Calculated properties

RbSnSiH (space group P3m1, trigonal) | HSE06 | volume: 26.1 Å³/atom
Tl₆TeI₄ (space group P4/mnc, tetragonal) | r2SCAN | volume: 39.7 Å³/atom
Zn₄B₆O₁₃ (space group I4̄3m, cubic) | r2SCAN | volume: 9.0 Å³/atom; vs experiment: volume = 9.08 Å³/atom (220 K, diffraction)
K₃Nb₂V₃O₁₄ (space group P31m, trigonal) | r2SCAN | volume: 15.4 Å³/atom
ThSiP₄ (space group P2₁, monoclinic) | r2SCAN | volume: 20.1 Å³/atom
TcRu₂Si₂ (space group I4mm, tetragonal) | r2SCAN | volume: 12.7 Å³/atom
As₈O₁₁ (space group P1, triclinic) | r2SCAN | volume: 16.7 Å³/atom
Cs₈Ta₇SbF₄₈ (space group R3, rhombohedral) | r2SCAN | volume: 19.4 Å³/atom
AcSbTe (space group I4/mmm, tetragonal) | r2SCAN | volume: 34.3 Å³/atom
BaMgSn (space group P4/nmm) | LDA | volume: 30.8 Å³/atom
xenotime-type lutetium phosphate | r2SCAN+D4 | volume: 11.4 Å³/atom; vs experiment: volume = 11.44 Å³/atom (298 K, diffraction)
TmPt₂Al (space group Fm3̄m, cubic) | r2SCAN | volume: 17.3 Å³/atom